r²SCANh gives Ca8CrGe7O24 in P-1 a ρ of 5.11 g/cm³ and a decomposition energy ΔE$_d$ (compound minus competing phases) of 76 meV/atom. r²SCAN (on a learned potential's structures, which DFT didn't relax again where its forces were small, with any size correction from that potential's own relaxations) gives two-layer pseudowollastonite (monocalcium silicate) an E$_m$ (Cu_i, lowest-barrier path) of 0.73 eV. r2SCAN meta-GGA gives a CuAu-type NiPt(100) slab a γ$_{surf}$ of 2.3 J/m2. r²SCAN+rVV10 gives Cd1 Ho1 Rb1 Se3 in #63 an enthalpy of formation of -1.6 eV/atom. r2SCAN meta-GGA predicts that the (001) surface of Co5Ga6 in Immm has an E$_{vac}$ − E$_F$ of 4.5 eV. r2SCAN meta-GGA gives ThHfZr2C4 in R3m a shear modulus μ of 138 GPa and an E-modulus of 337 GPa. r²SCAN+rVV10 gives a Hf1 Rh3 Zr2(201) slab in #63 a γ$_{surf}$ of 2.2 J/m2. r²SCAN+rVV10 gives a Ge1 Te3 Y4(010) slab in #65 a γ$_{surf}$ of 0.7 J/m2. r2SCAN meta-GGA gives Ba3 N4 Sr1 Zr1 in #2 (no spin) an enthalpy of formation of -1.1 eV/atom. r2SCAN meta-GGA gives a Co3 Ni7(11-2) slab in #12 (remark: on (11−2), next to Co and Ni) a r2SCAN dissociative adsorption energy of H$_2$ (adjacent fragments) of -1.15 eV. r2SCAN meta-GGA predicts that Cd1 Os2 Sc2 Zr1 in #164 has a ρ of 10.30 g/cm³, a decomposition energy ΔE$_d$ (compound minus competing phases) of 115 meV/atom, an E$_{coh}$ per atom of 5.59 eV/atom and a total density of states (TDOS) at E$_F$ of 0.54 per eV per atom. r²SCAN+rVV10 gives In2 Sb1 Te1 in #123 a ρ of 6.98 g/cm³, a decomposition energy ΔE$_d$ (compound minus competing phases) of 67 meV/atom, an E$_{coh}$ per atom of 2.90 eV/atom and a total density of states (TDOS) at E$_F$ of 0.30 per eV per atom. r2SCAN meta-GGA gives Ca1 Cu9 Sn4 in #140 a magnetic moment of 0.0 μ_B/atom. r²SCAN+rVV10 gives rubidium metatitanate (Rb$_2$TiO$_3$) in #63 an incompressibility of 61 GPa. DFT (PBEsol) predicts that 6H-SrIrO$_3$ has a ρ of 8.74 g/cm³, a decomposition energy ΔE$_d$ (compound minus competing phases) of 32 meV/atom and a total density of states (TDOS) at E$_F$ of 0.51 per eV per atom. r2SCAN meta-GGA predicts that a Cd1 Te5 Zn4(120) slab in #82 has an IP of 5.4 eV. r2SCAN meta-GGA gives a Pd1 Sn6 Sr2(111) slab in #64 an E$_{vac}$ − E$_F$ of 3.7 eV. r2SCAN meta-GGA gives a C3 Nb2 Zr2(001) slab in #12 a γ$_{surf}$ of 2.3 J/m2. r²SCANh gives InSbSe in P-3m1 a computed E$_g$ of 0.8 eV. r2SCAN meta-GGA gives a Bi2 Fe1 Tb6(21-30) slab in #189 a γ$_{surf}$ of 0.9 J/m2. r2SCAN meta-GGA predicts that C11b niobium disilicide in #139 has an atomic volume of 15 Å³ per atom. In experiments on NbSi2 (P6222), the volume is 14.60 Å³/atom (diffraction). NEVPT2 predicts that B1 F5 Mg1 in #15 (ion: Ni2+, site: Mg) has an E(³T_2) of Ni²⁺ of 0.68 eV, a Ni²⁺ ³T_1(F) absorption band energy of 1.42 eV and a Ni(II) ³T1(P) d–d band energy of 3.16 eV. r2SCAN meta-GGA predicts that an In1 Mg2 N4 Sb1(010) slab in #31 has an IP of 5.1 eV. r2SCAN meta-GGA gives indium orthoniobate (InNbO$_4$) in #12 a ρ of 5.26 g/cm³, a decomposition energy ΔE$_d$ (compound minus competing phases) of 45 meV/atom and an E$_{coh}$ per atom of 5.81 eV/atom. DFT (PBEsol) gives TlMo3Te3 in P63/m a magnetic moment of 0.0 μ_B/atom. vdW-DF-cx predicts that Se2 Ta3 in #139 has an enthalpy of formation of -0.5 eV/atom. DD-r²SCANH with spin-orbit coupling gives O6 Sn1 Ti2 in #136 a computed E$_g$ of 3.6 eV. r²SCAN+rVV10 gives Ag1 In1 Mg2 S4 in #65 an incompressibility of 83 GPa. r2SCAN meta-GGA gives Ir3 Tc1 in #194 a magnetic moment of 0.0 μ_B/atom. DFT (PBEsol) predicts that the (041) surface of CaCuIn2 in Cmcm has a γ$_{surf}$ of 0.8 J/m2. r2SCAN meta-GGA gives CrRh5 in C2/m a shear modulus μ of 143 GPa and an E-modulus of 358 GPa. RPBE gives the (100) facet of manganese distannide (MnSn$_2$) in #140 (slab: large) an energy of hydrogen adsorption with the revised Perdew–Burke–Ernzerhof (RPBE) functional of -0.46 eV, an energy of sulfur adsorption with the revised Perdew–Burke–Ernzerhof (RPBE) functional of -1.87 eV and a hydrogen adsorption energy minus sulfur adsorption energy calculated with the RPBE functional of 1.41 eV.